Calculated properties

Formula, Symmetry, System, measured, Functional, Remark, Heat of formation [eV/atom]
InGa2Sb3, "P3m1, #156", -, -, PET-OMAD-S (machine-learned potential), -, -0.09
La5Sb3, "P6_3/mcm, #193", -, "formation enthalpy -853.7 kJ/mol (300 K, direct-reaction isoperibol calorimetry)", DFT (PBE), doubtful: it includes the strain energy of another functional's geometry, -0.98
GeSi3O8, "P3, #143", -, -, DFT (PBEsol), -, -2.46
AgBF4, Cmcm, -, -, RPBE, doubtful: it includes the strain energy of another functional's geometry, -2.25
15R-ZnS, R3m, -, ZnS (phase not stated): formation enthalpy -205.98 kJ/mol (298.15 K), PBE+D4, doubtful: it includes the strain energy of another functional's geometry, -0.94
Ag2BrI, "R3m, #160", -, -, DFT (PBEsol), -, -0.35
HfNb, "P2_1/m, #11", -, -, PET-OMat-S (machine-learned potential), -, 0.06
CaZnPI, R3m, -, -, PET-MAD-S 1.6 (machine-learned potential), -, -1.13
PbSi5C3Ge3, Pm, -, -, DFT (PBEsol), -, 0.22
Lu2In2AlGaN6, "Pm, #6", -, -, PW91, doubtful: it includes the strain energy of another functional's geometry, -0.69
YTaO4, "Pmn2_1, #31", -, "YTaO4 (M' monoclinic, P2/c): formation enthalpy -2067 kJ/mol (powder, 298 K, oxide melt solution calorimetry with literature oxide enthalpies)", SevenNet-l3i5 (machine-learned potential), -, -3.13
Ni8Zn5B4, "Cmmm, #65", -, -, DFT (PBE), -, -0.20
Ga6AlP3As4, R3m, -, -, AM05, doubtful: it includes the strain energy of another functional's geometry, -0.37
HgSTe4, Pmmn, -, -, MACE-MPA-0 (machine-learned potential), -, 0.07
Ba3ZrPb2O9, "P-3m1, #164", -, -, DFT (PBEsol), -, -2.33
1:2 ordered perovskite Ba3MgNb2O9, -, -, -, revPBE, -, -2.77
HfSTe, "P6_3mc, #186", -, -, DFT (PBE), doubtful: it includes the strain energy of another functional's geometry, -1.02
In3As2Sb, "P3m1, #156", -, -, PBEsol+D3(BJ), doubtful: it includes the strain energy of another functional's geometry, -0.06
Mn2Ni4AuSi, "R-3m, #166", -, -, SevenNet-l3i5 (machine-learned potential), -, -0.24
NiAu, "R-3m, #166", -, -, AM05, -, 0.25
Sn2Mo2N5F5, "Pm, #6", -, -, PET-MAD-S 1.6 (machine-learned potential), -, -1.04
InAlO3, C2/m, -, -, DFT (PBEsol), doubtful: it includes the strain energy of another functional's geometry, -2.18
In4P3Sb, "R3m, #160", -, -, PET-OMAD-S (machine-learned potential), -, -0.13
CuInSb, "I4mm, #107", -, -, PET-OMat-S (machine-learned potential), doubtful: it includes the strain energy of another functional's geometry, 0.16
Nb6BC3, "Amm2, #38", -, -, BLYP, doubtful: it includes the strain energy of another functional's geometry, -0.28
Sc2AlN3, "Immm, #71", -, -, DFT (PBEsol), doubtful: it includes the strain energy of another functional's geometry, -1.73
CaSnGe2, "P4/mmm, #123", -, -, AM05, -, -0.33
ZnAuCu, Imma, -, -, DFT (LDA), -, 0.09
ScTaAg2Ga2, "Pmc2_1, #26", -, -, DFT (r2SCAN), -, -0.20
K10N3Br, "P-6m2, #187", -, -, PW91, -, -0.02
MgCd7S6Se2, P3m1, -, -, PET-MAD-S 1.6 (machine-learned potential), -, -0.91
Mg3Zn5O8, "P3m1, #156", ordered P3m1 structure with 25% unlike-atom pairs, -, DFT (PBE), doubtful: it includes the strain energy of another functional's geometry, -1.89